Calculated properties

1. rock-salt GaN, -0.75% (110) biaxial strain: HSE06 volume 9 Å³/atom; vs expt.: unstrained GaN (P63mc): volume 11.52 Å³/atom (diffraction)
2. C4H12Br4FeP in F-43m, (001)-plane biaxial strain: +2%, cell clamped out of plane: rVV10 largest spin moment on one atom 3.680 μB, energy relative to the unstrained cell 0.821 meV/atom, mean in-plane stress, positive in tension 0.413 GPa
3. C3H9ClSi in P21/m, at 4 GPa: rVV10 hole mass (harmonic mean over directions) 1.413 m_e
4. SiBi4Te7 in P-3m1: SCAN calculated smallest direct gap 0.536 eV
5. LiRuSi2O6 in R3: CHGNet 0.3.0 (machine-learned potential) shear modulus (Hill average) 85.41 GPa, Young's modulus (Hill average) 225.7 GPa, elastic constant C11 340.1 GPa, elastic constant C12 159.9 GPa, elastic constant C13 142.8 GPa, elastic constant C33 327.3 GPa
6. calcium scandium platinum phosphide Ca2ScPt7P3 in I-4m2: r2SCAN density of states within about 0.4 eV of the Fermi level 0.287 states/eV per atom
7. Pt2Cu3Ga2 in R3m, +3% uniaxial strain along [0001]: r2SCAN calculated band gap 0.0 eV
8. double perovskite Sr2AlTaO6: HSE06 median energy of the optical transitions 11.48 eV
9. C5FeO5 in C2/c, at 1.5 gigapascals: r²SCAN+rVV10 calculated band gap 3.7 eV
10. ordered Cu2Zn0.5Hg0.5SnSe3Te in Cm, +3% [010] uniaxial strain, lateral dimensions fixed: HSE03 calculated smallest direct gap 0.198 eV
11. ordered H3In0.5Ga0.5NF3 in Cm, (001)-plane biaxial strain: +2%, cell clamped out of plane: mBJ mean electron effective mass 0.72 m_e
12. ZrIr2Au intermetallic in P4/mmm, +2% axial strain in the [001] direction: PBEsol volume 16 Å³/atom
13. tantalum palladium telluride TaPdTe4 in Cm: rev-vdW-DF2 density of states within about 0.2 eV of the Fermi level 0.546 states/eV per atom
14. YNiCu in Pmma, +2% biaxial strain in the (100) plane: SevenNet-0 (machine-learned potential) (remark: doubtful: it relaxed to a cell whose proportions differ from the given one's by over 8%) volume 18 Å³/atom
15. rubidium rhenium oxide Rb3ReO4 in Imm2: PBEsol density 4.811 g/cm³, mean distance to the nearest neighbour 2.165 Å, lattice constant a 6.419 Å, lattice constant b 9.146 Å, lattice constant c 5.957 Å, mean distance from the Rb site to its first shell of neighbours 2.758 Å
16. potassium indium bromide KInBr3 in R3: GW (G0W0@r²SCAN) calculated band gap 3.4 eV
17. FePdCu2 intermetallic in I-4m2, 120° spiral spin structure: PBEsol net magnetic moment 0.0 μB/atom
18. beryllium mercury sulfide BeHg3S4 in P-43m, at 2 gigapascals: WC calculated band gap 0.4 eV
19. Ba2MgBi2 intermetallic in Cmc21, -2.4% axial strain in the [010] direction: r2SCAN volume 40 Å³/atom
20. hafnium zirconium nickel arsenide Hf2ZrNi4As4 in I-42m: HISS calculated smallest direct gap 1.205 eV, hole mass (harmonic mean over directions) 0.289 m_e
21. Sr4CaCu intermetallic in P4/mmm: PET-OMAD-S (machine-learned potential) (remark: without LO-TO splitting) highest zone-center phonon frequency 130 cm-1
22. AgCu2Bi4 in R-3m, at 3 GPa: PBEsol volume 23 Å³/atom
23. ordered Hg0.5Zn0.5Se in P63mc: Stillinger-Weber (force field) (remark: without LO-TO splitting) highest zone-center phonon frequency 317 cm-1
24. Pb3CdSe4 in Amm2, at 2 GPa: rev-vdW-DF2 median energy of the optical transitions 2.522 eV
25. cesium indium hydride Cs2InH5 in P4/mmm: r²SCAN+D3(BJ) (remark: doubtful: it includes the strain energy of another functional's geometry) formation energy -0.2 eV/atom
26. BaCuSeF in P4/nmm: WC hole mass (harmonic mean over directions) 0.677 m_e
27. RhCoHgAl intermetallic in F-43m: PBEsol lowest optical phonon at the zone centre (negative if imaginary) 165.8 cm⁻¹
28. Sn3S2Se2Te2 in P-3m1, ordered, space group P3m1, 17% unlike pairs: LDA density of states within about 0.4 eV of the Fermi level 0.277 states/eV per atom
29. manganese iron selenide MnFe3Se4 in P-42m: rev-vdW-DF2+SOC density of states within about 0.2 eV of the Fermi level 1.084 states/eV per atom, largest spin moment on one atom 2.174 μB, largest orbital moment on one atom, in size 0.125 μB
30. ordered In0.4Al0.6P in R3m, +1% (0001) biaxial strain: PET-MAD-S 1.6 (machine-learned potential) volume 23 Å³/atom
31. H4NiO2F2 in C2/m: MS-PBEl net magnetic moment 0.2 μB/atom
32. ordered Mo0.75W0.25Se2 in Pm: GFN1-xTB (tight binding) (remark: doubtful: it relaxed to a cell whose proportions differ from the given one's by over 8%) volume 20 Å³/atom